According to r2SCAN, CuBS2 (space group Pna21, #33) has a formation energy per atom of -0.45 eV atom⁻¹.
At the PBE level, Na4SnS4 (sodium orthothiostannate) (space group P-421c, #114) shows a D_calc of 2.55 g/cm3, an energy relative to competing phases of -30 meV per atom and a cohesive energy (E_coh) of 3.17 eV atom⁻¹. Measurements on it find a density of 2.64 g/cm³ (tetragonal).
At the r²SCAN+U level, VClF2 (space group C2/c, #15) shows a largest atom-resolved magnetic moment of 1.53 Bohr magnetons, a magnetization of 0.00 T and an energy by which FM order is favored over the best competing order of -9 meV per magnetic atom.
At the r²SCAN+rVV10 level, LiTiP2Se6 (space group R3, #146) (remark: the magnetic order is undecided) shows a largest atom-resolved magnetic moment of 0.78 Bohr magnetons, a magnetization of 0.05 T and an energy by which FM order is favored over the best competing order of 0.2 meV per magnetic atom.
At the r2SCAN level, LuOs2Ge (space group Fm-3m, #225) shows a magnetization M of 0.00 Bohr magnetons per atom.
At the r²SCAN+U level, Co2FeO4 (iron cobaltite) (space group Imma, #74) shows a largest atom-resolved magnetic moment of 3.98 Bohr magnetons, a magnetization of 0.33 T and an energy by which FM order is favored over the best competing order of -79 meV per magnetic atom. Experiment gives Co2FeO4 (spinel, Fd-3m) a saturation moment per atom of 0.143 μB.
At the r²SCAN+U level, Ca5MnO6 (space group C2/m, #12) shows a largest atom-resolved magnetic moment of 4.36 Bohr magnetons, a magnetization of 0.00 T and an energy by which FM order is favored over the best competing order of -2 meV per magnetic atom.
At the r²SCAN+rVV10 level, Sr2C6(CO3)Cl2 (space group Amm2, #38) shows a volume of 15.8 Å3/atom.
At the r2SCAN level, KS (dipotassium disulfide) (space group P-62m, #189) shows a shear modulus of 11 GPa and an elastic modulus of 27 GPa.
At the r2SCAN level, ReTc3 (space group P63/mmc, #194) shows a formation energy per atom of 0.00 eV atom⁻¹.
At the r2SCAN level, Nb3VS6 (space group P6322, #182) shows a D_calc of 4.87 g/cm3, an energy relative to competing phases of -49 meV per atom, a cohesive energy (E_coh) of 5.58 eV atom⁻¹ and a D(E_F) of 0.04 per eV per atom.
At the r2SCAN level, VMo2C2 (space group Pnma, #62) shows a formation energy per atom of -0.29 eV atom⁻¹.
According to r²SCAN+rVV10, Rb2NaCuCl6 (space group P-3m1, #164) has a D_calc of 2.94 g/cm3 and a cohesive energy (E_coh) of 3.10 eV atom⁻¹.
According to PBE, NiMnCl4 (space group P2/m, #10) has a formation energy per atom of -0.88 eV atom⁻¹.
According to r2SCAN, Ti2Al5Si (space group P4/mmm, #123) has a shear modulus of 101 GPa and an elastic modulus of 236 GPa.
According to PBE, LiCa (space group Pm-3m, #221) has a volume of 31.4 Å3/atom.
According to r²SCAN+U, HgMnF6 (space group R-3, #148) has a D_calc of 5.78 g/cm3 and an energy relative to competing phases of -75 meV per atom.
At the r2SCAN level, K2MgNbF6 (space group Fm-3m, #225) (remark: the magnetic order is undecided) shows a magnetization M of 0.00 Bohr magnetons per atom.
According to r2SCAN, CaF2 (calcium difluoride) (space group Fm-3m, #225) has a formation energy per atom of -4.25 eV atom⁻¹. When it is measured, the formation enthalpy is -290.2 kcal/mol (291 K, precipitated).
At the G0W0 with the Wannier-Mott model (from r²SCAN) level, orthorhombic lithium gallium disulfide (remark: with the binding by the Wannier-Mott model) shows a calculated G0W0+BSE optical gap of 4.79 eV. When it is measured, the band gap is 4.15 eV (orthorhombic Pna21, single crystal, optical absorption).
According to r2SCAN, the (10-10) surface of δ-Pd2Al3 (space group P-3m1) has a surface formation energy of 1.57 J/m2.
According to r2SCAN, LaCuAs (space group P3, #143) (spin-unpolarized) has a volume of 24.0 Å3/atom.
At the r²SCAN+U level, CsFeO2 (space group Cmce, #64) shows a D_calc of 4.63 g/cm3 and an energy relative to competing phases of 20 meV per atom.
According to r2SCAN, YbCuP (space group I41md, #109) has a largest atom-resolved magnetic moment of 0.25 Bohr magnetons, a magnetization of 0.06 T, a modulus of the electron spin polarization P(E_F) of 78 % and an energy by which FM order is favored over the best competing order of 1 meV per magnetic atom.
According to HSE06, KCl3 (potassium trichloride) (space group P4/nmm, #129) has a calculated band gap E_g of 3.63 eV.
At the r²SCAN+U level, Ni5VO8 (space group F-43m, #216) shows a D_calc of 5.57 g/cm3.
According to r2SCAN, KAl(CO3)2 (space group R-3, #148) has a calculated E_g^dir of 5.81 eV.
According to PBEsol, CoV4Te4 (space group I4/m) has a volume of 18.9 Å3/atom.
At the r2SCAN level, YRu2PtSi2 (space group Imma, #74) shows a D_calc of 9.39 g/cm3, an energy relative to competing phases of 19 meV per atom, a cohesive energy (E_coh) of 6.20 eV atom⁻¹ and a D(E_F) of 0.50 per eV per atom.
According to HSE06, Ba18Dy7Ga5O36 (space group P-3, #147) has a formation energy per atom of -2.80 eV atom⁻¹.
At the r²SCAN+rVV10 level, BiTa7O19 (space group P-6c2, #188) shows a magnetization M of 0.00 Bohr magnetons per atom.
At the TASK level, BaSrZrO4 (space group C2/m, #12) shows a calculated min. direct gap minus E_g (TASK mGGA) of 0.11 eV.